crystal	space group	case	method	remark	result	measured
MgBi2O4	C2/m	-	r2SCAN	-	direction-averaged optical dielectric constant 4.853; isotropically averaged refractive index n(λ → ∞) 2.203	-
cadmium sulfide	P3121	-	PBEsol	doubtful: the cell's symmetry or starting geometry may have kept it from a lower structure	calculated minimum direct energy gap 0.966 eV	CdS (P63mc): band gap 2.42 eV
ZnAlBO4	I-4	(001) plane strained biaxially by -1.6%	PBEsol	-	calculated minimum direct energy gap 4.447 eV	-
La2YF3Br6	C2/m	-	r2SCAN+D3(BJ)	-	V/N 30.5 A^3/atom	-